Q: What does DFT (r2SCAN) give for O₇Rh₂Zr₂ (Fd-3m)?
A: The cell volume per atom is 10.9 Å^3/atom.

Q: What does r²SCAN+rVV10 give for C₁₀H₁₄Cl₂N₄O₇P₂ (C2/c)?
A: The cell volume per atom is 10.2 Å^3/atom.

Q: What does DFT (r2SCAN) give for NSn₂Ti₆ (Fm-3m)?
A: The cell volume per atom is 16.1 Å^3/atom.

Q: What does r²SCAN+rVV10 give for Br₆MgPuRb (P-31c)?
A: The cell volume per atom is 36.2 Å^3/atom.

Q: What does DFT (r2SCAN) give for Cd₅Li₂O₅ (C2/m)?
A: The cell volume per atom is 13.4 Å^3/atom.

Q: What does r²SCAN+rVV10 give for GaNa₂Se₄Tl (I-42m)?
A: The cell volume per atom is 24.1 Å^3/atom.

Experimentally, Ba (Im-3m) has a volume of 62.50 Å³/atom (5 K, diffraction).
Task: estimate the DFT (r2SCAN) result for barium (Ba) (Fddd).
Answer: cell volume per atom 65.8 Å^3/atom

Task: estimate the DFT (r2SCAN) result for Co2RhS4 (Imma).
Answer: cell volume per atom 16.0 Å^3/atom

Task: estimate the r²SCAN+U result for AsFeMg₂O₆ (R3).
Answer: cell volume per atom 9.8 Å^3/atom

Q: What does DFT (r2SCAN) give for Fe₂GaMn (F-43m)?
A: The cell volume per atom is 12.6 Å^3/atom.

Task: estimate the DFT (r2SCAN) result for Ga₄Ni₃Y₂Zn (P-4m2).
Answer: cell volume per atom 16.4 Å^3/atom

Task: estimate the DFT (r2SCAN) result for AuHfRh (P4/nmm).
Answer: cell volume per atom 17.3 Å^3/atom